Simulation summary

VSe in P63mc, hexagonal was studied in DFT (PBEsol), where its net magnetic moment μ equals 1.50 μB/atom.

Fe2CoNi in Pmmm, orthorhombic (uniaxial strain ∥ [010]: +0.5%) was studied in DFT-LDA, where its net magnetic moment μ equals 1.15 μB/atom.

Within DFT (PBE), CaFe2In3Al6 in P6/mmm, hexagonal is found to have a net magnetic moment μ of 0.00 μB/atom.

Within DFT (PBEsol), corundum V2O3 in R-3c (+4.5% shear strain between [11-20] and [1-100]) is found to have a net magnetic moment μ of 0.43 μB/atom.

CoZnO2 in Cm, monoclinic was studied in DFT (PBE), where its net magnetic moment μ equals 0.00 μB/atom.

SmBCO (Ba2SmCu3O7) ((001)-plane biaxial strain: -1%) was studied in DFT (PBEsol), where its net magnetic moment μ equals 0.35 μB/atom.

Within WC, BiFeO3 in R3c, rhombohedral ((0001)-plane biaxial strain: +0.5%) (remark: not the ground state) is found to have a net magnetic moment μ of 0.63 μB/atom. Experiment gives BiFeO3 (perovskite) a saturation moment per atom of 0.01 μB (in a saturating field, 5 K, weak ferromagnetism of canted antiferromagnet, epitaxial film, SQUID magnetometry).

Within PBE+U, γ-CoV2O6 is found to have a net magnetic moment μ of 0.11 μB/atom. As measured, it has a saturation moment per atom of 0.3556 μB (single crystal, in a saturating field, magnetisation).

Within DFT (PBEsol), Mn2PdCdSb2 in Pm, monoclinic (remark: doubtful: the cells may differ in a second way, such as a distortion that only some of them made, so their differences needn't come from the stated change) is found to have a net magnetic moment μ of 0.04 μB/atom.

Within DFT (PBEsol), CoCu in P3m1, trigonal (using the CoAl cell parameters) is found to have a net magnetic moment μ of 0.86 μB/atom.

FeMn2SO7 in Cm, monoclinic was studied in r2SCAN meta-GGA, where its net magnetic moment μ equals 1.27 μB/atom.

Within DFT-LDA, La2CoSnO6 in Fm-3m, cubic (under an applied pressure of 2.5 GPa) is found to have a net magnetic moment μ of 0.00 μB/atom.

Within r2SCAN meta-GGA, K2V5O13 in I4mm, tetragonal is found to have a net magnetic moment μ of 0.05 μB/atom.

HfVGeO6 in P3m1, trigonal (under an applied pressure of 10 GPa) was studied in DFT-LDA, where its net magnetic moment μ equals 0.11 μB/atom.

Ni2Ge2O7 in C2/m was studied in r2SCAN meta-GGA, where its net magnetic moment μ equals 0.18 μB/atom.

Within DFT-LDA, CoPtAl2 in P4/mmm, tetragonal is found to have a net magnetic moment μ of 0.14 μB/atom.

Li2HfCoP2 in P-4m2 was studied in DFT (PBE), where its net magnetic moment μ equals 0.16 μB/atom.

Co2PdPtNi2 in P3m1, trigonal (+1.6% [0001] uniaxial strain, lateral dimensions fixed) was studied in r²SCAN+rVV10, where its net magnetic moment μ equals 1.00 μB/atom.

Within PBE+U, CsNiSnO4 in P21 is found to have a net magnetic moment μ of 0.00 μB/atom.

Within AM05, CrCoAs in P-62m, hexagonal (remark: not the ground state) is found to have a net magnetic moment μ of 1.01 μB/atom.

Sc2Mn2N3Cl3 in P-6m2 was studied in HSE06 hybrid DFT, where its net magnetic moment μ equals 0.72 μB/atom.

Within WC, MnFePt6 in P4/mmm, tetragonal is found to have a net magnetic moment μ of 1.11 μB/atom.

Within DFT (PBEsol), Mn2Ir3Ni3 in P4mm, tetragonal is found to have a net magnetic moment μ of 0.78 μB/atom.

Within DFT (PBE), body-centered cubic Ni is found to have a net magnetic moment μ of 0.56 μB/atom. In experiments on Ni (bcc, Im-3m), the saturation moment per atom is 0.52 μB (film under 3.5 nm thick on GaAs(001)).